Simulation summary

orthorhombic As2O5
functional: PBE0
a: 4.634 Å
unit cell dimension b: 8.573 Å
lattice constant c: 8.630 Å
experiment: a = 4.626, b = 8.449, c = 8.646 Å (diffraction, on the paper's own axes)

NZP-type RbTi2(PO4)3
functional: r²SCANh
a: 8.310 Å
lattice constant c: 23.588 Å
experiment: a = 8.29, c = 23.53 Å (295 K, diffraction)

tetragonal BiOCl
functional: r²SCAN0
a: 3.866 Å
lattice constant c: 7.579 Å
experiment: a = 3.89, c = 7.36 Å (PbFCl type)

alpha-InCl (space group P213)
functional: revPBE
remark: it relaxed far from the starting structure
a: 13.662 Å
experiment: a = 12.37 Å (cubic)

Ni2VGa (space group Fm-3m)
functional: optB86b-vdW
a: 5.762 Å
experiment: a = 5.806 Å (diffraction)

aragonite CaCO3 (space group Pnma, orthorhombic)
functional: HSE06
a: 5.768 Å
unit cell dimension b: 4.964 Å
lattice constant c: 7.968 Å
experiment: a = 5.74, b = 4.961, c = 7.967 Å (diffraction, on the paper's own axes)

chalcopyrite LiGaTe2
functional: r²SCAN
a: 6.377 Å
lattice constant c: 11.821 Å
experiment: a = 6.338, c = 11.701 Å (chalcopyrite, 300 K, powder XRD)

Al2W3O12 (space group Pbcn)
functional: revTPSS
a: 12.766 Å
unit cell dimension b: 9.134 Å
lattice constant c: 9.227 Å